First-principles data

LDA gives rutile TiO₂ (-0.5% biaxial strain in the (001) plane) a mean atomic volume of 10.1 A^3/atom. In the lab, unstrained TiO2 (P42/mnm) shows a volume of 10.41 Å³/atom (diffraction).